First-principles data

Formula  Space group  Case  measured  Theory  Remark  Result
NbZn2Al  P4/mmm  neutral Nb vacancy, 32-atom cell, from the pure elements  -  PET-OMat-S (machine-learned potential)  -  E_f 1.64 eV
Ca5Ag2Cd  Fmmm  Mg substituting for Ag, 1 in 8  -  v2-sregTM  -  mean density of states in a window of roughly ±0.4 eV centred on EF 0.744 states/eV per atom
Lu2ZnO4  C2/m  neutral Lu interstitial, 28-atom cell  -  hybrid DFT (HSE06)  -  largest displacement of a host atom 1.616 Å
(100) BaCdAsF surface  P4/nmm, no. 129  slab thickness = 8.8 Å  -  DFT (PBEsol)  -  ionisation energy 3.56 eV
GaAlS3  R32  P substituting for S (site 1 of 2), 1 in 24  -  DFT (r2SCAN)  -  total spin magnetic moment of the cell 1 μB; largest local magnetic moment (spin contribution) 0.385 μB
In₂Al  C2/c, no. 15  Ga-on-Al substitution (GaAl), 1 out of 8  -  DFT (r2SCAN)  -  substitution energy E_sub -0.13 eV
Pd4Te5S3  P3m1  neutral Te-on-S antisite (site 3 of 3), 36-atom cell, from the pure elements  -  hybrid DFT (HSE06)  doubtful: it includes the strain energy of another functional's geometry  E_f -0.74 eV
WMoS₂Se₂  Pmm2, no. 25  I-on-S substitution (IS) (next to 1 Mo and 2 W), 1 out of 8  WMoS2Se2 (alloy, P63/mmc): optical gap = 1.74 eV (nanostructure, UV-Vis absorbance)  hybrid DFT (HSE06)  -  computed largest Eg near the Fermi energy 0.778 eV; computed occupied-unoccupied gap 0.000 eV
In₇P₅As₂  I-4m2, no. 119  Mg-on-In substitution (MgIn) (site 2 of 4), 1 out of 14  -  DFT (r2SCAN)  doubtful  substitution energy E_sub 0.25 eV
(110) rocksalt zirconium(III) nitride surface  -  slab thickness = 9.7 Å  ZrN (Fm-3m): work function = 3.9 eV  AM05  -  E_vac − EF 2.13 eV
Ba₃SrHf₂Se₈  Pm, no. 6  -  -  BEEF-vdW  -  CBM effective mass 0.66 m_e
CuMnGaS₃  P1, no. 1  neutral vacant S site (VS) (next to 1 Cu, 1 Ga and 2 Mn), 36-atom supercell, referenced to the pure elements  -  DFT (PBEsol)  -  E_f 3.10 eV